Calculations on a 2D form of rhombohedral dibismuth tritelluride (2 layers thick) with r2SCAN+D3(BJ) (remark: doubtful) yield a hole conductivity effective mass (directional harmonic mean) of 2.951 m_0.
With PBE, we obtain for a rock-salt stannous telluride(110) slab (space group No. 225) (11.3-Å-thick slab) an E<sub>vac</sub> − E<sub>F</sub> of 4.4 eV. As measured, SnTe (cubic, Fm-3m) has a work function of 5.4 eV (298 K).
Calculations on cubic HgTe (mercury(II) telluride) (space group No. 216) with Stillinger-Weber (force field) yield an atomic volume of 34 Å³/atom. Experiment gives it a volume of 34.01 Å³/atom (diffraction).
Calculations on orthorhombic In<sub>3</sub>SbAs<sub>2</sub> (space group No. 36) with PBEsol yield an atomic volume of 30 Å³/atom.
Calculations on neutral interstitial Cu (Cu<sub>i</sub>) in tetragonal RbCu<sub>4</sub>S<sub>3</sub> (space group No. 123) (32-atom cell, μ<sub>i</sub> = μ<sub>i</sub>(pure element)) with PBE yield an energy of formation of 0.7 eV.
With TPSS, we obtain for rock-salt SnSe (space group Fm-3m) an atomic volume of 27 Å³/atom. In experiments on it, the volume is 27.27 Å³/atom (diffraction).
Calculations on the (0001) surface of lonsdaleite (C) (space group P63/mmc) (8.3 Å film, hydrogen-capped) with PBE+D3 yield an ionization potential of 3.2 eV.
With PBE, we obtain for a monoclinic In<sub>2</sub>Ga<sub>3</sub>As<sub>5</sub>(100) slab (space group No. 5) (9.2-Å-thick slab) an ionization potential of 4.6 eV.
Calculations on the (11-20) surface of η-Hf3N2 (space group R-3m) (8.0 Å film) with PBEsol yield a mean density of states in a window of roughly ±0.2 eV centred on E<sub>F</sub> of 0.598 states/eV per atom.
With PET-OMat-S (machine-learned potential), we obtain for Mg3ZnS4 (space group P-43m) an energy relative to the composition-weighted average of ZnS and MgS in their F-43m forms of 9.737 meV atom⁻¹.
Calculations on an orthorhombic PtNiSi<sub>2</sub>(010) slab (space group No. 26) (17.2-Å-thick slab) with PBE yield an E<sub>vac</sub> − E<sub>F</sub> of 4.7 eV.
Calculations on a neutral Ge vacancy (V<sub>Ge</sub>) in orthorhombic SnGeO<sub>4</sub> (space group No. 65) (24-atom cell, μ<sub>i</sub> = μ<sub>i</sub>(pure element)) with PBEsol (remark: doubtful: it includes the strain energy of another functional's geometry) yield an energy of formation of 11.6 eV.
With PBEsol+D3(BJ), we obtain for neutral interstitial Se (Se<sub>i</sub>) in trigonal Hg<sub>6</sub>SeTe<sub>5</sub> (space group No. 156) (36-atom cell, μ<sub>i</sub> = μ<sub>i</sub>(pure element)) (remark: doubtful: it includes the strain energy of another functional's geometry) an energy of formation of 0.6 eV.
With PBE, we obtain for tetragonal Cu<sub>2</sub>TlTe<sub>2</sub> (space group No. 139) an a of 4.028 Å, a cell parameter along the c axis of 15.65 Å, a ρ<sub>calc</sub> of 7.673 g/cm³, an average nearest-neighbor distance ⟨d<sub>NN</sub>⟩ of 2.832 Å and a min. internuclear distance of 2.639 Å. Experiment gives it c = 15.21 Å (single crystal, single-crystal X-ray diffraction).
With PBEsol+D3(BJ), we obtain for an As substitutional on P (As<sub>P</sub>) in 3C-gallium monophosphide (1/16 substitution) (remark: doubtful: it includes the strain energy of another functional's geometry) an energy of substitution of 0.2 eV.
With r2SCAN, we obtain for a Ga substitutional on Al (Ga<sub>Al</sub>) (site 3 of 3) in monoclinic ZrAl<sub>3</sub> (zirconium trialuminide) (space group No. 12) (1/24 substitution) an energy of substitution of -0.1 eV.
Calculations on a tetragonal HgMg<sub>4</sub>Te<sub>5</sub>(100) slab (space group No. 82) (20.4-Å-thick slab) with RPBE yield an electron affinity χ of 4.0 eV.
With LDA, we obtain for a Cl substitutional on O (Cl<sub>O</sub>) (site 2 of 3) in monoclinic MgSiO<sub>3</sub> (magnesium metasilicate) (space group No. 12) (1/18 substitution) an a of 12.78 Å, a b-axis length of 2.964 Å, a cell parameter along the c axis of 5.562 Å, a mean dopant–nearest-neighbour distance of 2.316 Å and a relative change in volume per atom of 6.427 %.
Calculations on an orthorhombic Ti<sub>2</sub>Co<sub>4</sub>AgAl(100) slab (space group No. 65) (12.1-Å-thick slab) with PBE (remark: doubtful: it includes the strain energy of another functional's geometry) yield a surface energy per unit area of 2.2 J m⁻².
With rev-vdW-DF2, we obtain for S substituting for Se in WMoSeTe3 (space group P3m1) (1 in 4) an energy of substitution of -0.4 eV.
Calculations on trigonal GeSi<sub>5</sub> (space group No. 156) with HSE06@PBE yield a computed VBM–CBM gap of 1.1 eV.
Calculations on a trigonal TiMoN<sub>2</sub>(10-10) slab (space group No. 164) (9.9-Å-thick slab) with PBEsol yield a mean density of states in a window of roughly ±0.2 eV centred on E<sub>F</sub> of 0.436 states/eV per atom.
With EAM (force field), we obtain for rhombohedral Mg (elemental magnesium) (space group No. 166) an atomic volume of 23 Å³/atom. Measurements on Mg (P63/mmc) find a volume of 23.24 Å³/atom (diffraction).
With PBE, we obtain for an As substitutional on Si (As<sub>Si</sub>) (site 5 of 6) in rhombohedral Ge<sub>2</sub>Si<sub>3</sub> (space group No. 160) (1/24 substitution) an a of 3.961 Å, a cell parameter along the c axis of 48.23 Å, an average nearest-neighbor distance at the 4-coordinate dopant site of 2.520 Å and a relative change in volume per atom of 0.348 %.
With PBE, we obtain for an As substitutional on P (As<sub>P</sub>) (next to 4 In) in tetragonal AlIn<sub>2</sub>Ga<sub>2</sub>P<sub>5</sub> (space group No. 119) (1/25 substitution) an energy of substitution of 0.2 eV.
Calculations on tetragonal HfTiO<sub>4</sub> (hafnium titanate) (space group No. 109) with PBE yield a relative permittivity ε<sub>r</sub> (electronic contribution, averaged over directions) of 6.118, a mean long-wavelength refractive index of 2.474 and a birefringence Δn (n<sub>e</sub> − n<sub>o</sub>) of 0.180. Experimentally, HfTiO4 (orthorhombic, Pbcn) has a refractive index of 2.08 (film, at 550 nm, as deposited, XPS Hf:Ti 0.48:0.52).
Calculations on the (10-10) surface of MgZnSe2 (space group P63mc) (10.8 Å film) with AM05 yield a surface energy per unit area of 0.5 J m⁻².
Calculations on a neutral Bi vacancy (V<sub>Bi</sub>) (4-fold site) in orthorhombic BaPd<sub>2</sub>SbBi (space group No. 25) (30-atom cell, μ<sub>i</sub> = μ<sub>i</sub>(pure element)) with PET-OMat-S (machine-learned potential) yield an energy of formation of 1.2 eV.
Calculations on In2GaAl3P6 (space group Cm) with PBEsol yield an atomic volume of 22 Å³/atom.
With LDA, we obtain for a CuPt-ordered In<sub>2</sub>AsSb(11-20) slab (space group No. 160) (8.8-Å-thick slab) a surface energy per unit area of 0.5 J m⁻².
Calculations on a zinc-blende SiGe(110) slab (space group No. 216) (hydrogen-terminated film, 5.9 Å thick) with HSE06@PBE yield an ionization potential of 5.0 eV.
With PBE, we obtain for FeCoPtNi (space group R3m) a magnetic moment of 1.4 Bohr magnetons per atom. Measurements on Fe0.25Co0.25Ni0.25Pt0.25 (alloy, Fm-3m) find a saturation moment per atom of 1.456 μB (50 K, isothermal magnetization curve).